Computed values

We ran r2SCAN on tetragonal PbTlPd9Mg in I4mm and found that its volume is 16 A^3/atom.

When orthorhombic ZrK2SiO5 in Pnma is calculated with r2SCAN, the theoretical VBM–CBM gap is 4.4 eV.

When Cs2Fe2O(AsO4)2 in P-3m1 is calculated with r2SCAN+U, the volume is 16 A^3/atom.

When CrBe2 in P63/mmc is calculated with r2SCAN, the formation energy per atom is -0.3 eV/atom.

We ran r2SCAN+U on monoclinic FeMnF4 in Pm and found that its volume is 12 A^3/atom.

When KSnN in P63mc is calculated with vdW-DF-cx, the net spin moment is 0.0 μB/atom.

When orthorhombic InLaBr4 in Pmc21 is calculated with optB86b-vdW, the theoretical density is 5.15 g/cm^3 and the decomposition energy (negative if stable) is 47 meV atom⁻¹.

We ran r2SCAN on orthorhombic perovskite CeBaO3 in Pnma (no spin) and found that its volume is 17 A^3/atom. Experimentally, CeBaO3 (Pnma) has a volume of 17.02 Å³/atom (298 K, diffraction).

We ran PBE on LiTlO2 in I41/amd and found that its theoretical density is 8.09 g/cm^3, its decomposition energy (negative if stable) is 56 meV atom⁻¹ and its crystal binding energy relative to isolated atoms is 3.55 eV/atom.

We ran r2SCAN on Ni5Sb2 in C2/m and found that its net spin moment is 0.0 μB/atom.

When Co2Pa2O7 in Fd-3m is calculated with r2SCAN+U, the formation energy per atom is -2.8 eV/atom.

We ran r2SCAN on HfPdAu in P4/nmm and found that its formation energy per atom is -0.8 eV/atom.

When tetragonal PbBaF4 in P4/nmm is calculated with rev-vdW-DF2, the theoretical density is 6.59 g/cm^3.

We ran r2SCAN on rhombohedral Ta5B12 in R-3m (no spin) and found that its theoretical VBM–CBM gap is 0.0 eV.

We ran r2SCAN+rVV10 on Hg6B8O15 in P2/c and found that its theoretical smallest valence-to-conduction band separation at the same k-point is 3.04 eV.

When tetragonal MnSb2 in I4/mcm is calculated with PBE, the maximum on-site magnetic moment is 3.14 Bohr magnetons, the saturation magnetisation μ_0M_s is 0.00 T, the spin polarization ratio at the Fermi energy (absolute value) is 0.0 % and the energy of the lowest non-ferromagnetic order relative to the ferromagnetic state is -15 meV per magnetic atom. Experimentally, MnSb2 (Pnnm) has an ordered moment of 2.7 μB (for Mn, 4 K, powder neutron diffraction).

When hexagonal Ir3GdB2 in P6/mmm is calculated with r2SCAN, the modulus of rigidity (G) is 139 GPa and the E-modulus is 354 GPa.

When monoclinic V2Fe3O8 in C2/m is calculated with r2SCAN, the energy gain of noncollinear order over the lowest collinear state is 0.0 meV per magnetic atom, the stabilisation energy of non-collinear magnetic order at fixed crystal structure is 0.0 meV per magnetic atom, the energy gain of noncoplanar order over the lowest coplanar or collinear state is 0.0 meV per magnetic atom, the stabilization energy of the most stable spin configuration found, collinear or not, relative to the trial's own configuration is 0.0 meV per magnetic atom, the net moment per magnetic atom from an unconstrained noncollinear calculation is 4.00 Bohr magnetons and the magnetisation μ₀M with spins free to rotate is 0.99 T.

When tetragonal Tl4RbBr5 in P4/mmm is calculated with rev-vdW-DF2, the formation energy per atom is -1.0 eV/atom.

We ran r2SCAN on MnPdSi in P-62m and found that its theoretical density is 7.34 g/cm^3, its decomposition energy (negative if stable) is 1 meV atom⁻¹, its crystal binding energy relative to isolated atoms is 4.53 eV/atom and its density of states at the Fermi level is 0.22 per eV per atom.

When trigonal Ta5C3S4 in P3m1 is calculated with PBE, the theoretical density is 8.82 g/cm^3, the decomposition energy (negative if stable) is 35 meV atom⁻¹, the crystal binding energy relative to isolated atoms is 7.23 eV/atom and the density of states at the Fermi level is 0.46 per eV per atom.

We ran PBEsol on Li7Rh in Pmna (compare: mixture) and found that its E_g (PBEsol) is 0.00 eV.

We ran r2SCAN+U on monoclinic CrAlNa2O4 in P2/m and found that its formation energy per atom is -2.6 eV/atom.

We ran r2SCAN on hexagonal ordered AgTa0.5Nb0.5S2 in P-6m2 and found that its theoretical density is 6.75 g/cm^3, its crystal binding energy relative to isolated atoms is 4.91 eV/atom and its density of states at the Fermi level is 0.11 per eV per atom.